DFT results

Compound, Space group, Case, Theory, Remark, Result, experiment
B4 ZnO, -, "(101̄0) face, d_slab = 5.7 Å", r2SCANh+D4, -, theoretical band gap 2.6 eV, bulk ZnO (P63mc): band gap = 3.37 eV (300 K)
WMoN₂, "P6₃/mmc, #194", -, PET-OMAD-S (machine-learned potential), -, formation energy -0.6 eV per atom, -
wurtzite GaP, -, "(101̄0) face, d_slab = 13.3 Å", PBE0@PBE, -, theoretical smallest direct gap 2.892 eV, "GaP (P63mc): band gap = 2.19 eV (nanostructure, film, 10 K, photoluminescence excitation)"
Hg₂STe, "R3m, #160", "(112̄0) face, d_slab = 8.8 Å", DFT-PBE, -, ionization energy 5.1 eV, -
Ge₂SiN₄, "I4̄2d, #122", "neutral Ge-on-Si antisite, supercell size: 28 atoms, reference: pure elements", DFT-r2SCAN, -, formation energy 2.7 eV, -
MgSiAs2O8, Amm2, "neutral H interstitial, 24-atom cell", DFT-r2SCAN, -, theoretical widest gap near the Fermi level 0.863 eV; theoretical gap between filled and empty levels 0.753 eV, -
MgCdO₂, "P4/mmm, #123", -, DFT-r2SCAN, -, theoretical band gap 1.0 eV, -
Zn₂SnSiN₄, "Pc, #7", -, MACE-MPA-0 (machine-learned potential), -, shear modulus (Hill average) 79.17 GPa; Young's modulus (Hill average) 202.5 GPa; highest zone-centre vibration of the computed cell 753.2 cm⁻¹, -
LiAg₂Cd, "P4/mmm, #123", "(110) face, d_slab = 9.1 Å", PBE+D3(BJ), doubtful: it includes the strain energy of another functional's geometry, surface energy 1.1 J/m², -
rock-salt TiC, "Fm3̄m, #225", "(110) face, d_slab = 12.3 Å", DFT-PBE, -, mean distance to the nearest neighbour 2.114 Å; distance between the film's outermost nuclei 10.70 Å; shortest distance between two atoms 2.031 Å, -
AlB2-type TaB₂, -, "(112̄0) face, d_slab = 4.6 Å", rev-vdW-DF2, -, density of states within about 0.2 eV of the Fermi level 0.314 states/eV per atom, -
MgO, Fm-3m, "Zn substituting for Mg, 1 in 27", DFT-r2SCAN, -, lattice constant a 4.198 Å; mean distance from the doped site to its 6 nearest neighbours 2.127 Å; change in volume per atom 0.239 %, -